Q: What does optPBE-vdW give for trigonal Ga3AlP2Sb2 (P3m1) (uniaxial strain ε = -1% along [11-20])?
A: The calculated band gap is 0.00 eV.

Task: estimate the DFT-LDA result for Ta2GaC (R-3m).
Answer: calculated band gap 0.00 eV

Q: What does HSE06 hybrid DFT give for tetragonal ordered Si0.75Sn0.25 (I4/mmm)?
A: The calculated band gap is 0.00 eV.

Task: estimate the DFT-LDA result for orthorhombic MnCo2Sn3 (Cmmm) (biaxially strained by -1% in the (100) plane).
Answer: calculated band gap 0.00 eV

Q: What does rVV10 give for hexagonal PbAt2 (P63mc) (uniaxial strain ε = +2.4% along [11-20])?
A: The calculated band gap is 1.31 eV.

Q: What does HSE06 hybrid DFT give for cubic TiRuAl2 (F-43m) (biaxially strained by -1.2% in the (001) plane)?
A: The calculated band gap is 0.86 eV.

Q: What does HSE06 hybrid DFT give for BiScO3 (R3c)?
A: The calculated band gap is 4.26 eV.

Q: What does HSEsol give for Ti2IrPtGe2 (P-4m2)?
A: The calculated band gap is 0.00 eV.

Task: estimate the DFT (PBEsol) result for rhombohedral ordered AlAs0.2Sb0.8 (R3m) (biaxially strained by -1.6% in the (0001) plane).
Answer: calculated band gap 0.45 eV

Task: estimate the r2SCAN meta-GGA result for monoclinic Ag2PbO2 (C2/c).
Answer: calculated band gap 1.58 eV

Q: What does HSE06 hybrid DFT give for Ag2B2SSe3 (C2)?
A: The calculated band gap is 2.56 eV.

In experiments on unstrained CuSiO3 (dehydrated dioptase, R-3), the band gap is 3.52 eV (powder, 300 K, UV-VIS reflectance).
Task: estimate the LC-ωPBE result for orthorhombic CuSiO3 (Pmma) (uniaxial strain ε = +3% along [010]) (remark: not the ground state).
Answer: calculated band gap 9.03 eV